DFT results

DFT-PBEsol predicts that KGaSe2 in I-42d has an electron band mass of 0.26 m0. SevenNet-l3i5 (machine-learned potential) predicts that KScNb2O6 in P4/mmm (remark: without LO-TO splitting) has a top zone-centre optical mode of 745 cm^-1. rigid-ion Morse (force field) predicts that ordered Mg₀.₅Zn₀.₅O in P3̄m1 (+2.4% strain applied along the [112̄0] axis) has a strain-induced change in total energy of 4.266 meV atom⁻¹ and a σ_uniaxial (tensile > 0) of 6.021 GPa. optB88-vdW gives sulphur (S) in C2/m a volume per atom of 19 Å³/atom. In experiments on S (Fddd), the volume is 25.76 Å³/atom (298 K, diffraction). DFT-PBEsol predicts that NbSiC₂ in P3m1 has an E_f of 0.1 eV atom⁻¹. PBE+rVV10L gives MoWCd₂O₈ in P2 (remark: doubtful) a mh* (harmonic average over directions) of 1.735 m0. DFT-PBEsol predicts that PtWS₄ in P6̄m2 (+1% biaxial strain parallel to (0001)) has a density of states within about 0.2 eV of the Fermi energy of 0.504 states/eV per atom. DFT-PBE predicts that ZnCs₃Cl₅ in I4/mcm (uniaxial ε_[110] = +3%, ε⊥ = 0) (remark: doubtful) has a mh* (harmonic average over directions) of 2.285 m0. DFT-PBE predicts that TaVO₄ in Cmc2₁ (lattice parameters set to ScTaO₄ values) has a maximum spin magnetic moment on a single atom of 1.773 μB. DFT-PBE predicts that Sn₂GeSTe₂ in P3m1 has a calculated min. direct gap of 0.193 eV. DFT-PBEsol predicts that Sc₄Y₃N₇ in R3̄m (R3̄m site ordering, fraction of unlike pairs = 43%) (remark: without LO-TO splitting) has a top zone-centre optical mode of 603 cm^-1. DFT-HSE06 predicts that TaFeCa₂O₆ in P4/mmm (remark: doubtful) has a total magnetic moment per atom of 0.5 μB/atom.